Calculated properties

GW (G₀W₀@r2SCAN) gives the (010) face of Ge1 Si1 (Fmmm, orthorhombic) (H-passivated thin film, t = 14.3 Å) a calculated smallest direct gap of 1.342 eV.
WC gives Ti2InAl (P4/mmm) a density of states within about 0.4 eV of the Fermi level of 0.839 states/eV per atom.
PET-OMat-S (machine-learned potential) predicts that a neutral Sc-on-Cu antisite (Sc_Cu) in Cu4 P2 Sc1 (P42/mnm, tetragonal) (28-site supercell, all Δμ = 0 relative to the elemental phases) has a formation energy of -0.15 eV.
GGA-PBEsol predicts that the (11-20) face of Mg1 Ni4 P2 (R-3m, rhombohedral) (thickness t = 5.6 Å) has a density of states within about 0.2 eV of the Fermi level of 0.583 states/eV per atom.
GGA-PBEsol predicts that the (110) surface of Mg2ZrTi (P4mm) (8.4 Å film) has a surface energy of 1.35 J/m2.
TM predicts that the (101) face of Ag1 Al8 (I4/mmm, tetragonal) (thickness t = 10.9 Å) (remark: doubtful: it includes the strain energy of another functional's geometry) has a surface energy of 1.36 J/m2.
AM05 gives a neutral Ca vacancy in CaGa3Al (I4mm) (25-atom cell, from the pure elements) (remark: doubtful: it includes the strain energy of another functional's geometry) a formation energy of 2.53 eV.
LDA gives the (100) face of Cu1 Ni2 Zr1 (I4/mmm, tetragonal) (thickness t = 3.8 Å) a calculated band gap of 0.00 eV.
GGA-PBEsol gives Ba3 La1 O9 Ru2 (P63/mmc, hexagonal) a density of states within about 0.4 eV of the Fermi level of 0.379 states/eV per atom, a spin polarisation near the Fermi level of -50.42 % and a largest spin moment on one atom of 0.802 μB. When it is measured, the ordered moment is 1.4 μB (6-layer polytype, for Ru, 1.6 K, neutron powder diffraction).
MVS predicts that a (001) film of PbF3 (about 9 Å thick, with Cl for the outermost F) has an electron affinity of 5.17 eV.
HSE gives Rb2 Sn1 Te4 Zn2 (P-1, triclinic) a calculated widest gap near the Fermi level of 0.972 eV and a calculated gap between filled and empty levels of 0.972 eV.
r²SCAN predicts that a (001)-oriented film of Mo2 Nb1 V6 (~9 Å thick, indexed on the ordered crystal's axes) has a work function of 3.72 eV.